Computed values

1. TiNb2Al9 (#69): PET-MAD-S 1.6 (machine-learned potential) Voigt–Reuss–Hill shear modulus 95.08 GPa, isotropic Young's modulus in the Voigt–Reuss–Hill (VRH) scheme 223.5 GPa, Poisson's ratio (Voigt–Reuss–Hill average) 0.175, longitudinal wave velocity of the polycrystalline aggregate 7.583 km/s, shear sound speed (polycrystalline) 4.758 km/s, elastic Debye temperature θ_D 622.9 K
2. Bi4O7 (#2), -1% (001) biaxial strain: HSE06 computed min. direct gap 2.324 eV [expt.: unstrained Bi4O7 (P-1): band gap 1.82 eV (powder, UV-vis diffuse reflectance)]
3. In3AlP3Sb (#25), +2% (100) biaxial strain: revTPSS mean atomic volume 27.3 Å³/atom
4. CaLuNi2As2 (P-3m1): vdW-DF-C09 computed band-gap energy 0.00 eV
5. CuIn2PSe2 (#119), under 4 GPa: HSE06 computed band-gap energy 1.03 eV
6. Ti6Nb4CoPd (#139): PBEsol a-axis length 4.421 Å, unit-cell parameter c 19.43 Å, ρ 7.208 g cm⁻³, mean nearest-neighbour (NN) spacing 2.718 Å, minimum first-shell distance around Pd 2.671 Å, largest Pd–ligand distance in the first coordination shell 2.671 Å
7. Y10PN (#10): PET-OMAD-S (machine-learned potential) (remark: without LO-TO splitting) top zone-centre optical mode 399 cm^-1
8. magnesium tantalate (#38): HISS mean atomic volume 17.0 Å³/atom [expt.: MgTa2O6 (P42/mnm): volume 11.38 Å³/atom (diffraction)]
9. ScNaSSe (R3m), on the lattice of ScAgSSe: HSE06 mean nearest-neighbour (NN) spacing 2.577 Å, mean distance between the sodium site and the 4 closest atoms 2.716 Å
10. BaNiIn (#194): N12 computed band-gap energy 0.00 eV
11. tungsten phosphide (#109): PBEsol resistivity ρ at 300 K 25.5 micro-ohm cm [expt.: WP (orthorhombic MnP-type (B31), Pnma): resistivity 40 μΩ cm (single crystal, 295 K, four-probe resistivity)]
12. SnB2TiS6 (R-3): SevenNet-l3i5 (machine-learned potential) mean atomic volume 20.3 Å³/atom